DFT results

rev-vdW-DF2 run on CaBr2 (R-3m) finished: volume = 32.3 Å³ per atom [expt.: CaBr2 (Pnnm): volume 32.74 Å³/atom (diffraction)]
DFT-PBEsol run on NaLuRhSb (P4222) finished: volume = 20.4 Å³ per atom
PET-OMat-S+D3(BJ) (machine-learned potential) run on SrPtI6 (R-3m) finished: volume = 42.2 Å³ per atom
DFT-r2SCAN run on BaGaBO4 (Pnma) finished: volume = 12.5 Å³ per atom
HSE06+D3 run on CH5NO2 (Pc), pressurized to 4 GPa finished: volume = 7.3 Å³ per atom
OFR2 run on MnAg2Sn (Fm-3m) finished: volume = 17.9 Å³ per atom
PET-OMat-S (machine-learned potential) run on Mo5Ru3Ni2 (Cm), pressurized to 7.5 GPa finished: volume = 13.8 Å³ per atom
vdW-DF3-opt2 run on BiTiO3 (R-3c) finished: volume = 12.1 Å³ per atom
DFT-r2SCAN run on MgCdBe2Te4 (P3m1) finished: volume = 28.3 Å³ per atom
r2SCAN+D3(BJ)-ATM run on C6H6IP (P21/m) finished: volume = 13.6 Å³ per atom
BEEF-vdW run on TiCo (Pm-3m), +1% biaxial strain parallel to (110) finished: volume = 13.5 Å³ per atom
BEEF-vdW run on SnAu2SbBi2 (Cm) finished: volume = 29.1 Å³ per atom
rVV10 run on C28H18N6 (P-1) finished: volume = 9.7 Å³ per atom [expt.: volume 10.11 Å³/atom (273 K, diffraction)]
DFT-HSE06 run on Y4Co4Ga (C2/m) (remark: doubtful: it relaxed to a cell whose proportions differ from the given one's by over 8%) finished: volume = 18.8 Å³ per atom
DFT-r2SCAN run on pyrochlore Ca2Ta2O7 finished: volume = 13.0 Å³ per atom [expt.: volume 12.67 Å³/atom (diffraction)]
DFT-PBEsol run on YNbNi2Sn2 (R3m) finished: volume = 19.0 Å³ per atom
SevenNet-0 (machine-learned potential) run on TiCo2IrSi5 (P3m1), +0.5% biaxial strain parallel to (0001) finished: volume = 14.2 Å³ per atom
r2SCAN+D3(BJ) run on VZrPt2S8 (P3m1), pressurized to 1 GPa finished: volume = 18.8 Å³ per atom
r2SCAN+D3(BJ)-ATM run on Mg2La2Sb2As (I4/mmm) finished: volume = 28.5 Å³ per atom
MACE-MPA-0 (machine-learned potential) run on La2Rh4CoAs3 (P-4m2) finished: volume = 18.3 Å³ per atom
MACE-MPA-0 (machine-learned potential) run on Sc4AsS3 (I4/mmm) finished: volume = 18.4 Å³ per atom
r2SCAN+D3(BJ) run on W4Se5S3 (Cm), +1.5% uniaxial strain along [010] finished: volume = 19.8 Å³ per atom
rVV10 run on TaVS4 (C2/m) finished: volume = 19.0 Å³ per atom
BLYP run on CoAuAgIn (F-43m) (remark: not the ground state) finished: volume = 18.4 Å³ per atom
r2SCAN+D3(BJ) run on ZrTiSe4 (P2/m), -1% biaxial strain parallel to (001) finished: volume = 23.3 Å³ per atom [expt.: unstrained ZrTiSe4 (P2/m): volume 23.13 Å³/atom (diffraction)]
DFT-r2SCAN run on Ca5CrNi2O8 (P4/mmm) finished: volume = 12.2 Å³ per atom
SCAN run on Ag3PO4 (P-43n), ε_[001] = +1.6%, uniaxial finished: volume = 13.5 Å³ per atom [expt.: unstrained Ag3PO4 (P-43n): volume 13.68 Å³/atom (diffraction)]
PET-OMat-S (machine-learned potential) run on PtCo3Ni (R3m), ε_[010] = +1.5%, uniaxial finished: volume = 12.2 Å³ per atom
DFT-PBEsol run on ScCoZn (Imma) finished: volume = 14.3 Å³ per atom
WC run on Hf3VN (Pm-3m) finished: volume = 16.7 Å³ per atom
DFT-PBEsol run on Hf2ZrTiSi4 (Pm), -3% uniaxial strain along [100] finished: volume = 16.1 Å³ per atom
DFT-PBEsol run on LiSb3O4Br2 (Amm2) finished: volume = 17.2 Å³ per atom